Simulation summary

1. Sr₂NiMoO₆ (I4/m, No. 87), +3% uniaxial strain along [100]: r2SCAN meta-GGA cell volume per atom 12.3 A^3/atom; vs experimental value: unstrained Sr2NiMoO6 (I4/m): volume 12.16 Å³/atom (diffraction)
2. VCoAg (Imm2, No. 44): DFT (PBE) (remark: doubtful) cell volume per atom 13.9 A^3/atom
3. Ba₂CoMoO₆ (Fm-3m, No. 225), +1% biaxial strain in the (001) plane: SevenNet-l3i5 (machine-learned potential) cell volume per atom 13.9 A^3/atom; vs experimental value: unstrained Ba2CoMoO6 (Fm-3m): volume 13.22 Å³/atom (diffraction)
4. WV₂ReS₈ (P-6m2, No. 187): PBE+D3(BJ) cell volume per atom 16.6 A^3/atom
5. NbP (I41md): PET-OMAD-S+D3(BJ) (machine-learned potential) cell volume per atom 15.0 A^3/atom
6. GeBi₂Te₄ (R3m, No. 160), -1.5% biaxial strain in the (0001) plane: rVV10 cell volume per atom 33.7 A^3/atom; vs experimental value: unstrained GeBi2Te4 (R-3m): volume 29.61 Å³/atom (diffraction)
7. CrFeO₃ (R3c, No. 161), +2% biaxial strain in the (0001) plane: DFT (PBE) cell volume per atom 10.1 A^3/atom
8. LiNbO₂S (Cc, No. 9): SevenNet-l3i5 (machine-learned potential) cell volume per atom 13.9 A^3/atom